Simulation summary

PBE gives zinc oxide (ZnO) an effective mass of electrons of 0.13 mₑ. As measured, it has an electron mass of 0.3 m_e.

PBEsol predicts that rock salt scandium nitride has a volume of 11.2 Å³/atom. In experiments on it, the volume is 11.46 Å³/atom (diffraction).